Calculations on MoVPt2Se8 [P2] with r²SCAN+rVV10 (remark: doubtful) yield a lattice constant a of 5.973 Å, a lattice constant b of 6.940 Å and a lattice constant c of 6.223 Å. In experiments on undoped ZnSnO3 (R-3), the optical gap is 3.7 eV (at an unstated temperature, by optical absorption). Calculations on a vanadium-on-Zn substitution in ilmenite-type zinc metastannate (12.5% V doping) with DD-RSH-CAM yield a theoretical widest gap near the Fermi level of 3.141 eV, a theoretical gap between filled and empty levels of 1.597 eV, a net spin moment of the cell of 3 μB and a largest spin moment on one atom of 2.705 μB.